First-principles data

We ran r2SCAN meta-GGA on tetragonal indium antimonide (InSb) (P4/mmm, tetragonal) (started as Cmmm) and found that its mass density is 7.110 g/cc, its mean NN distance is 3.343 Å, its unit-cell edge length a is 3.343 Å, its cell length c is 4.945 Å and its min. NN distance for In is 3.343 Å. Experimentally, InSb (F-43m) has a density of 5.78 g/cm³ (300 K).
We ran DFT (PBEsol) on polar corundum GaFeO<sub>3</sub> (remark: not the ground state) and found that its cell volume per atom is 10.0 Å³ per atom.
We ran non-SCC DFTB (tight binding) on w-BN (P63mc) (-3% biaxial strain in the (10-10) plane) and found that its lowest optical phonon frequency at Γ (imaginary shown as negative) is 479.3 cm-1.
When hexagonal KSrCO<sub>3</sub>F (P-6m2, hexagonal) (+1% biaxial strain in the (0001) plane) is calculated with HSE06@PBE, the computed band gap E<sub>g</sub> is 5.80 eV. In the lab, unstrained KSrCO3F (P-6m2) shows an optical gap of 6.36 eV (single crystal, UV transmission cut-off wavelength).
When Al3V3N8 (R-3m) is calculated with HSE06 hybrid DFT, the computed E<sub>g</sub>^dir is 1.281 eV.
When trigonal Ga<sub>3</sub>NAs<sub>2</sub> (P3m1, trigonal) is calculated with MACE-MPA-0 (machine-learned potential), the Voigt–Reuss–Hill shear modulus is 25.53 GPa, the aggregate Young's modulus Y (VRH) is 68.41 GPa, the C11 is 96.23 GPa, the C12 is 58.62 GPa, the C13 is 47.78 GPa and the C33 is 147.3 GPa.
When rhombohedral Ag<sub>2</sub>F<sub>3</sub> (R-3c, rhombohedral) is calculated with DFT (PBEsol), the computed band gap E<sub>g</sub> is 0.00 eV.
When chalcopyrite copper gallium diselenide is calculated with DFT (PBEsol), the lowest optical phonon frequency at Γ (imaginary shown as negative) is 63.83 cm-1.